Computed values

A sheet of BiInSe3 (space group No. 11) (2 ML) was studied in PBE+D3, where its calculated band gap equals 0.58 eV. When BiInSe3 (alloy, R-3m) is measured, the band gap is 0.85 eV (film, optical).
Within PBE, a neutral Al vacancy in BaAlGe (space group P-6m2) (24-atom cell, from the pure elements) is found to have a defect formation energy of 0.95 eV.
Within PBE, the (100) surface of ZrO2 (space group Pca21) (5.3 Å film) is found to have a calculated band gap of 3.77 eV. As measured, bulk ZrO2 (phase not stated) has a band gap of 5.8 eV (indirect).
Y2ScIn3Al2N8 (space group No. 6) was studied in r2SCAN (remark: doubtful: it includes the strain energy of another functional's geometry), where its energy of mixing from YSc2AlN4 and YIn2AlN4 in the R3m structure equals 13.57 meV/atom.